DFT results

At the PET-OMat-S (machine-learned potential) level, the zirconium vanadium nitride ZrVN2 (space group #187) shows an elastic constant C44 of 75.42 GPa, a ν (Hill average) of 0.305, an aggregate compressional wave velocity V_P of 7.663 km/s, a polycrystalline shear wave velocity of 4.060 km/s and a θ_D^el of 620.7 K. According to PBE+D4, a 2D form of Ga3Tl3S2Se4 has an ionization potential (IP) of 5.79 eV. At the PET-MAD-S 1.6 (machine-learned potential) level, Ti2Ga intermetallic (space group #194) shows an E_form of -0.47 eV atom⁻¹. In the lab, it shows a formation enthalpy of -117 kJ/mol (give or take 0.015, by high-temperature direct synthesis calorimetry). At the PBEsol level, CoCu2Sn intermetallic (space group #187) (remark: not the ground state) shows a D(E) averaged from about 0.2 eV below to about 0.2 eV above E_F of 1.272 states/eV per atom, a mean magnitude of the group velocity on the Fermi surface of 2.179 10⁵ m/s, a spin polarization around the Fermi energy of -63.11 % and a max. atomic spin moment m_s of 1.367 μ_B.